formula & symmetry & case & theory & remark & result & experiment \\
\hline
monoclinic CH$_4$N$_2$S (thiourea) & P2$_1$/c & at a pressure of 2 GPa & r²SCAN+D4 & - & mean atomic volume 10.4 Å³ per atom & CH4N2S (P21/c) at ambient pressure: volume 11.88 Å³/atom (diffraction) \\
tetragonal CdSiN$_2$ & I$\bar{4}$2d & -2.4% (001) biaxial strain & DFT-r2SCAN & - & mean atomic volume 11.6 Å³ per atom & - \\
tetragonal CaCrO$_2$ & P4/mmm & lattice fixed to that of CaCuO$_2$ & LDA (VWN) & - & net spin moment 0.52 μB/atom & - \\
triclinic Mg$_4$CdHgTe$_6$ & P1 & - & MACE-MPA-0 (machine-learned potential) & - & bulk modulus B 33 GPa & - \\
rhombohedral Sn$_2$O$_3$H$_2$ & R$\bar{3}$ & - & TM & - & E$_{onset}$ (α = 10 μm⁻¹) 3.620 eV; R(589 nm) 11.79 %; n(589 nm) 2.046; extinction coefficient at 589 nm 0.000; n(193 nm) 1.933; extinction coefficient at 193 nm 0.750 & - \\
tetragonal LaFeSi$_3$ & I4mm & -4.5% [110] uniaxial strain & DFT-PBEsol & - & electronic DOS in a window of about ±0.2 eV centered on the Fermi energy 0.447 states/eV per atom; strain energy per atom 21.76 meV/atom; uniaxial stress (+ tensile, − compressive) -9.604 GPa & - \\
tetragonal NaBiS$_2$ (sodium bismuth sulfide) & P4/mmm & - & BLYP & doubtful: it includes the strain energy of another functional's geometry & ΔE relative to R$\bar{3}$m 104.4 meV/atom & - \\
orthorhombic Au$_3$In & Pmmn & - & DFT-PBEsol & - & mean atomic volume 17.9 Å³ per atom & volume 17.98 Å³/atom (diffraction) \\
ScTa2In4 & I4/mmm & - & DFT-PBEsol & without LO-TO splitting & top zone-centre optical mode 208 cm^-1 & - \\
triclinic C$_4$N$_5$Se$_3$ & P$\bar{1}$ & lattice fixed to that of C$_4$N$_5$S$_3$ & rVV10 & - & electronic DOS in a window of about ±0.4 eV centered on the Fermi energy 0.176 states/eV per atom & - \\
In2S3 & R-3c & +1.5% uniaxial strain along [0001] & DFT-HSE06 & - & calculated electronic band gap 1.41 eV & unstrained In2S3 (I41/amd): band gap 1.96 eV \\
Pt2PSb2Cl & P21 & on the lattice of Pd2PSb2Cl & DFT-r2SCAN & - & mean NN distance 2.512 angstrom; average of the 6 shortest interatomic distances from the Pt site 2.640 angstrom & - \\